Formula; Space group; System; experiment; Method; Volume [Å³/atom]
Cd2OSe; I-42d; -; -; PBEsol; 21
Nb4Cu3Rh; #47; -; -; PBEsol; 15
CdY2GaO; P4/mmm; -; -; r2SCAN; 20
In2PSb; #115; 1.5 GPa; -; LDA; 23
Rb2MgMnF6; #225; AFM stacking of FM (001) layers; -; r2SCAN; 14
MgNiAgIn; #111; -; -; r2SCAN; 16
C18H4F4N4S4; #2; -; volume 12.15 Å³/atom (93 K, diffraction); r2SCAN+rVV10; 12
Zr3In2S6; C2/m; -1.5% biaxial strain in the (010) plane; -; PET-OMAD-S (machine-learned potential); 22
Pd2MnGa; Fm-3m; at 5 GPa; -; optB86b-vdW; 14
TiVO4; #119; -; -; r2SCAN; 11
YTaO4; Cmc21; -; YTaO4 (P2/c): volume 12.21 Å³/atom (diffraction); SevenNet-l3i5 (machine-learned potential); 14
Sc2In2Al3As7; Cm; -; -; PET-OMat-S (machine-learned potential); 21
Hf3Nb2Pt; #65; -; -; r2SCAN; 19
Rb2NiPbO4; P2/m; -; -; CHGNet 0.3.0 (machine-learned potential); 16
ZnNbF6; #225; -; -; PET-MAD-S 1.6 (machine-learned potential); 16
Sc4N2Te3; #62; -1.5% strain applied along the [100] axis; -; PBEsol; 22
Si2CN4; Aea2; -; -; GFN1-xTB (tight binding); 14
WMo5N3; #156; biaxial ε_∥ = +1%, (0001) plane; -; r2SCAN; 12
CaAu2Sn7; #139; -; -; HSE06; 26
NaBaHgBi; #216; -; -; r2SCAN; 34
Cu3Ti-type Cu3Sn; -; +1.2% strain applied along the [010] axis; unstrained Cu3Sn (Pmmn): volume 14.05 Å³/atom (diffraction); PBEsol; 14
Pd3CoPtNi5; #6; -; -; r2SCAN; 13
wurtzite InAs; -; -; InAs (F-43m): volume 27.79 Å³/atom (diffraction); optB88-vdW; 30
Zr3Co4Ge4; #71; -; -; PBEsol; 15
NbV4Rh; #216; -; -; optPBE-vdW; 14
Ta2Ge3; #12; -; -; r2SCAN; 16
CaNiSi3; #65; -; -; HSE06; 17
A7 P; R-3m; -0.5% uniaxial strain along [1-100]; unstrained P (Cmce): volume 19.03 Å³/atom (293 K, diffraction); r2SCAN+D3(BJ); 15
Pd5AuBi4; #71; -; -; r2SCAN; 21
CdSnO3; R-3c; -; -; SevenNet-0+D3(BJ) (machine-learned potential); 13
CuAuSn; #139; biaxial ε_∥ = +3%, (001) plane; -; LDA; 18
Cu2AuGaSe4; I-42m; +2% biaxial strain in the (100) plane; -; r2SCAN; 22